{"compound": "tetragonal Pb2InTaO6", "space_group": "P4/mmm, tetragonal", "method": "r2SCAN+rVV10", "remark": "doubtful", "effective mass of electrons [m0]": 0.48}
{"compound": "MgZn3Se2Te2", "space_group": "P3m1", "system": "+2.4% biaxial strain in the (0001) plane", "method": "AM05", "effective mass of electrons [m0]": 0.14}
{"compound": "monoclinic FeOCl", "space_group": "P2/c, monoclinic", "system": "uniaxial [100] strain of -1.5%, laterally clamped", "method": "HSE03", "remark": "doubtful: it includes the strain energy of another functional's geometry", "elastic strain energy [meV atom⁻¹]": -0.221}
{"compound": "SnPbSeTe", "space_group": "P21/m", "system": "+2.4% biaxial strain in the (100) plane", "method": "PBEsol", "length of lattice vector a [angstrom]": 8.609, "b lattice parameter [angstrom]": 4.478, "c [angstrom]": 12.72, "D_calc [g cm⁻³]": 7.214, "average nearest-neighbor distance [angstrom]": 3.031, "shortest Te nearest-neighbour distance [angstrom]": 3.097}
{"compound": "monoclinic ordered W0.5Mo0.5SSe", "space_group": "Pm, monoclinic", "method": "GFN1-xTB (tight binding)", "remark": "doubtful", "effective mass of electrons [m0]": 0.86}
{"compound": "rhombohedral Ta3WC4", "space_group": "R-3m, rhombohedral", "method": "PBEsol", "average volume per atom [Å³ per atom]": 10.8}
{"compound": "YOBr", "system": "sheet", "method": "PBEsol", "average nearest-neighbor distance [angstrom]": 2.517, "vertical distance between the top and bottom atoms [angstrom]": 5.545, "length of lattice vector a [angstrom]": 3.789, "mean distance d_avg of the 4 nearest atoms from the Y site [angstrom]": 2.204}
{"compound": "ordered W0.5Mo0.5Te2", "system": "sheet", "method": "PBE", "electron affinity χ [eV]": 3.72}
{"compound": "AgIn", "space_group": "C2/m", "system": "-3.6% biaxial strain in the (001) plane, other dimensions held", "method": "r2SCAN", "remark": "without LO-TO splitting", "maximum zone-center phonon frequency (no LO-TO splitting) [1/cm]": 176}
{"compound": "monoclinic RuTiV2O8", "space_group": "Cm, monoclinic", "system": "at the lattice parameters of HfTiV2O8", "method": "PBEsol", "magnetic moment per atom [μB/atom]": 0.03}
{"compound": "cubic K4MgNi3F12", "space_group": "Im-3m, cubic", "method": "PBE+U", "calculated lowest unoccupied minus highest occupied band energy on the Brillouin-zone sampling grid (can exceed the band gap, 0 if smaller than 0.1 eV) [eV]": 5.20}
{"compound": "tetragonal NaSr2SiBr", "space_group": "P4mm, tetragonal", "method": "r2SCAN+D3(BJ)", "density of states N(E) averaged over approximately EF ± 0.2 eV [states/eV per atom]": 0.126}
{"compound": "IrCo", "space_group": "R-3m", "system": "-2.4% biaxial strain in the (0001) plane", "method": "PBEsol", "ε⊥ (normal to the (0001) plane) [%]": 1.202}
{"compound": "InGaN2", "space_group": "P-4m2", "method": "GW (G0W0 from PBE)", "calculated lowest direct band-gap energy E_dir [eV]": 0.699, "lab value": "In0.5Ga0.5N (alloy, wurtzite, P63mc): band gap 1.75 eV (film, 295 K, optical absorption)"}
{"compound": "trigonal CoPd2Ni", "space_group": "P3m1, trigonal", "method": "EAM (force field)", "polycrystalline shear modulus in the Voigt-Reuss-Hill approximation [GPa]": 52.62, "Young's modulus (Voigt–Reuss–Hill average) [GPa]": 142.8, "single-crystal elastic constant C11 [GPa]": 253.7, "single-crystal elastic constant C12 [GPa]": 149.4, "single-crystal elastic constant C13 [GPa]": 110.6, "single-crystal elastic constant C33 [GPa]": 253.4}
{"compound": "monoclinic InGa2AsSb2", "space_group": "Cm, monoclinic", "system": "uniaxial strain ∥ [100]: +2.4%", "method": "MACE-MPA-0+D3(BJ) (machine-learned potential)", "average volume per atom [Å³ per atom]": 28.9}
{"compound": "trigonal LiNbO3", "method": "PBE", "calculated energy gap [eV]": 3.51, "lab value": "optical gap 3.81 eV (powder, direct allowed Tauc fit, UV-Visible Tauc plot)"}
{"compound": "Heusler MnPd2Sb", "system": "uniaxial strain ∥ [001]: +0.8%", "method": "r2SCAN+rVV10", "magnetic moment per atom [μB/atom]": 1.12, "lab value": "unstrained MnPd2Sb (L2_1 Heusler, Fm-3m): saturation moment per atom 1.1 μB"}
{"compound": "monoclinic ordered Sn0.25Ge0.75S0.25Se0.75", "space_group": "Pm, monoclinic", "system": "uniaxial strain ∥ [001]: -1.5%", "method": "LDA", "effective mass of electrons [m0]": 0.41}
{"compound": "rhombohedral RuCo2NiSi8", "space_group": "R3m, rhombohedral", "system": "uniaxial [0001] strain of -3%, laterally clamped", "method": "PBE", "density of states N(E) averaged over approximately EF ± 0.4 eV [states/eV per atom]": 0.324, "elastic strain energy [meV atom⁻¹]": 11.77, "uniaxial stress σ (positive in tension) [GPa]": -9.202}
{"compound": "Sr2TiNbO6", "space_group": "P4/mmm", "method": "PBEsol", "E_form [eV atom⁻¹]": -3.11}
{"compound": "tetragonal LaYGa2O6", "space_group": "P4/mmm, tetragonal", "system": "under 6 GPa", "method": "HSE06@PBE", "calculated energy gap [eV]": 4.80}
{"compound": "orthorhombic BaFe2P2I2", "space_group": "Immm, orthorhombic", "system": "magnetic moments reversed on every other (110) plane", "method": "PBE", "magnetic moment per atom [μB/atom]": 0.00}
{"compound": "tetragonal Sc5In2N7", "space_group": "I4/mmm, tetragonal", "method": "PBE", "average volume per atom [Å³ per atom]": 12.0}
{"compound": "Cd5HgS3Te3", "space_group": "P3m1", "system": "+1% biaxial strain in the (11-20) plane", "method": "r2SCAN", "elastic strain energy [meV atom⁻¹]": 0.949, "avg. in-plane stress (+ = tension) [GPa]": 0.631}
{"compound": "tetragonal AlTaO4", "space_group": "P-4m2, tetragonal", "method": "PBE", "E_form [eV atom⁻¹]": -2.72}
{"compound": "orthorhombic Ni3Cu3InSn", "space_group": "Pmm2, orthorhombic", "method": "PBEsol", "E_form [eV atom⁻¹]": 0.27}
{"compound": "w-BN", "space_group": "P63mc", "system": "+1% uniaxial strain along [0001]", "method": "MACE-MPA-0 (machine-learned potential)", "average volume per atom [Å³ per atom]": 5.9, "lab value": "unstrained BN (F-43m): volume 5.91 Å³/atom (diffraction)"}
{"compound": "rhombohedral Fe4CuNi2", "space_group": "R-3m, rhombohedral", "method": "PET-OMat-S (machine-learned potential)", "average volume per atom [Å³ per atom]": 11.6}
{"compound": "cubic CdO", "space_group": "F-43m, cubic", "method": "HSE06", "calculated energy gap [eV]": 1.00, "lab value": "CdO (phase not stated): band gap 0.84 eV (100 K, indirect, thermoreflectance)"}
{"compound": "hexagonal NdFeCuSi3", "space_group": "P-6m2, hexagonal", "method": "PET-OMat-S (machine-learned potential)", "minimum optical phonon frequency ω_min at the Γ point (imaginary modes negative) [1/cm]": 123.5}
{"compound": "tetragonal NbAl", "space_group": "P4/mmm, tetragonal", "method": "PBE", "density of states N(E) averaged over approximately EF ± 0.2 eV [states/eV per atom]": 0.533, "Fermi velocity averaged over the Fermi surface [10⁵ m/s]": 5.503, "single-crystal elastic constant C11 [GPa]": 298.9, "single-crystal elastic constant C12 [GPa]": 40.43, "single-crystal elastic constant C13 [GPa]": 106.4, "single-crystal elastic constant C33 [GPa]": 207.7}